HgCdC2N4 (space group P-3m1) (3/3 superlattice) was studied in LDA, where its theoretical band gap equals 0.92 eV.
MgCdC3 (space group P2/m) (1 + 1 superlattice) was studied in HSEsol, where its theoretical band gap equals 0.56 eV.
Within HSE06, Al2Cu2Ni2ZrHf (space group P3m1) (1/1 superlattice) is found to have a theoretical band gap of 0.00 eV.
Within r2SCAN-L, FeCoYGe2 (space group I-4m2) is found to have a theoretical band gap of 0.00 eV.
Experimentally, NbAs2 (C2/m) has a band gap of 0 eV (a metal, no gap). NbAs2 (space group C2/m) was studied in HSE06, where its theoretical band gap equals 0.00 eV.
Within HSE06, In4RhPt (space group P4/mmm) (1/1 superlattice) is found to have a theoretical band gap of 0.00 eV.
Pt6Sr2BC (space group P4mm) (1/1 superlattice) was studied in revTPSS, where its theoretical band gap equals 0.00 eV.
Within r²SCAN, ScKO2 (space group P63/mmc) is found to have a theoretical band gap of 4.28 eV.